Se3 Te1 Zr2 (P-3m1, #164)
functional: r2SCAN
remark: doubtful: it includes the strain energy of another functional's geometry
heat of formation: -1.44 eV/atom

HgBi3 (Pm-3m)
functional: SCAN
density of states within about 0.2 eV of the Fermi energy: 0.666 states/eV per atom

Au3Cu3Sn2 (Pmm2)
functional: PBEsol
atomic volume: 16.6 A^3/atom

Fe1 Mn2 Ni1 (P4/mmm, #123)
functional: PBE
heat of formation: 0.07 eV/atom

SrTi2B2O7 (R32), +3% uniaxial strain along [11-20]
functional: PBEsol
atomic volume: 15.7 A^3/atom

PbSe (Cmcm)
functional: HSE06
calculated E_g: 1.28 eV
experiment: PbSe (cubic, Fm-3m): band gap = 0.28 eV (298 K)

Ag1 Cu3 Pt2 (Pm, #6)
functional: MACE-MPA-0 (machine-learned potential)
atomic volume: 14.3 A^3/atom

O1 Zn1
functional: GW (G0W0 from PBEsol)
calculated minimum vertical band gap: 2.113 eV
experiment: band gap = 3.44 eV

1T-TiSSe
functional: optB88-vdW
heat of formation: -1.39 eV/atom

Ba2TiRuO6 (P4/mmm), -1% biaxial strain in the (001) plane
functional: PET-OMat-S (machine-learned potential)
E(ε) − E(0): 2.507 meV per atom
average in-plane stress (tensile positive): -3.143 GPa

Ge1 Pb3 Sn2 (Imm2, #44)
functional: r2SCAN
calculated density: 7.099 g/cc
average nearest-neighbor distance ⟨d_NN⟩: 2.809 angstrom
length of lattice vector a: 4.686 angstrom
b lattice parameter: 14.02 angstrom
c lattice constant: 6.635 angstrom
mean bond length between the Pb site and its 4 nearest neighbours: 2.870 angstrom

C2 Hf1 N3 Ti4 (Imm2, #44), ε_biax = +2% in the (001) plane, all other strains zero
functional: PBE
density of states within about 0.2 eV of the Fermi energy: 0.340 states/eV per atom
E(ε) − E(0): 15.76 meV per atom
average in-plane stress (tensile positive): 11.88 GPa

MgGdGa (P-62m)
functional: PBEsol
highest spin magnetic moment among all atomic sites: 6.971 μB

HfSiO4 (P2), +1.5% shear strain between [001] and [010]
functional: HSE06@PBE
calculated E_g: 6.48 eV
experiment: unstrained HfSiO4 (amorphous): band gap = 6.0 eV

C3 Ge2 Pb5 (P3m1, #156)
functional: PET-MAD-S 1.6 (machine-learned potential)
atomic volume: 23.9 A^3/atom

Mg1 O2 Pb1 (P4mm, #99)
functional: LDA
calculated E_g: 1.56 eV

In1 Li1 Na2 P2 (P-4m2, #115)
functional: PET-OMAD-S (machine-learned potential)
atomic volume: 20.3 A^3/atom

fluorite-type NiSi2
functional: GFN1-xTB (tight binding)
remark: without LO-TO splitting
top zone-centre optical mode: 184 cm⁻¹

β-NiGa
functional: PET-MAD-S 1.6 (machine-learned potential)
VRH shear modulus G: 39.57 GPa
Hill Young's modulus E_H: 108.8 GPa
stiffness matrix element C11: 156.4 GPa
stiffness matrix element C12: 139.4 GPa
stiffness matrix element C44: 94.91 GPa
Poisson's ratio (Voigt–Reuss–Hill average): 0.375

Ca2 Cl7 Rb3 (I4/mmm, #139), (110)-plane biaxial strain: +2%
functional: r²SCAN+rVV10
calculated E_g: 5.52 eV

Ca2 Cd1 Ge1 (Fmmm, #69), -1% uniaxial strain parallel to [001]
functional: PBE
length of lattice vector a: 8.005 angstrom
b lattice parameter: 10.16 angstrom
c lattice constant: 10.09 angstrom
calculated density: 4.292 g/cc
average nearest-neighbor distance ⟨d_NN⟩: 3.170 angstrom
shortest Ge nearest-neighbour distance: 3.139 angstrom

CdIn (Cmmm)
functional: PBE
DOS at the Fermi level: 0.433 states/eV per atom

Mo1 S8 W3 (Imm2, #44), ε_biax = +1.6% in the (010) plane, all other strains zero
functional: LDA
calculated minimum vertical band gap: 1.492 eV
experiment: Mo0.25W0.75S2 (alloy, P63/mmc): band gap = 2.27 eV (1 layer, 300 K, scanning tunnelling spectroscopy)

Ga4P3As (P-4m2), -2.4% biaxial strain in the (001) plane
functional: GFN1-xTB (tight binding)
atomic volume: 22.3 A^3/atom